Simulation summary

Calculations on Au$_{6}$InSb (gold indium antimonide) [I4/mmm, tetragonal] with WC yield a lowest optical phonon at the zone centre (negative if imaginary) of 29.47 cm⁻¹. Calculations on Sb$_{4}$Te$_{3}$ [R$\bar{3}$m, rhombohedral] with rev-vdW-DF2 yield a volume of 32.2 Å³ per atom. Measurements on Sb4Te3 (R-3m) find a volume of 31.50 Å³/atom (293 K, diffraction). Calculations on NiCuIr [Imma] (at 4.5 GPa) with HSE03 yield a density of states within about 0.2 eV of the Fermi level of 0.408 states/eV per atom, a spin polarisation near the Fermi level of -42.11 % and a largest spin moment on one atom of 0.958 μB. Calculations on Na$_{2}$MnS$_{2}$ (sodium manganese sulfide) [Ibam, orthorhombic] (on the lattice of Na2CoS2) with HISS (remark: doubtful: it relaxed to a cell whose proportions differ from the given one's by over 8%) yield a magnetic moment of 1.00 μB per atom. Calculations on carbon dioxide [Pnma, orthorhombic] with r2SCAN+D3(BJ) yield a calculated band gap of 7.26 eV. With SevenNet-l3i5 (machine-learned potential), we obtain for Hf2VSn [P4/mmm] (remark: doubtful: it relaxed to a cell whose proportions differ from the given one's by over 8%) a bulk modulus of 102 GPa. Calculations on Zr2PbC [P63/mmc] with PBEsol yield a density of states within about 0.2 eV of the Fermi level of 0.432 states/eV per atom. With HSE06, we obtain for AlFeO$_{3}$ (aluminum iron oxide) [R3c, rhombohedral] (remark: not the ground state) a calculated band gap of 3.19 eV. With PBEsol+D3, we obtain for orthorhombic tridymite (silica) [C222$_{1}$, orthorhombic] (+3.6% shear strain between [001] and [100]) (remark: doubtful) a hole mass (harmonic mean over directions) of 2.843 m_e. With PBEsol, we obtain for Sr$_{2}$ScAuO$_{6}$ (strontium scandium gold oxide) [Fm$\bar{3}$m, cubic] (remark: doubtful) a hole mass (harmonic mean over directions) of 2.174 m_e. With PBEsol, we obtain for ZrSnSe2S2 [P-4] (at 4.5 GPa) (remark: doubtful) a hole mass (harmonic mean over directions) of 0.668 m_e. With r2SCAN, we obtain for Sc$_{2}$Rh$_{4}$Zn$_{2}$B (scandium rhodium zinc boride) [I4/mmm, tetragonal] a volume of 14.2 Å³ per atom.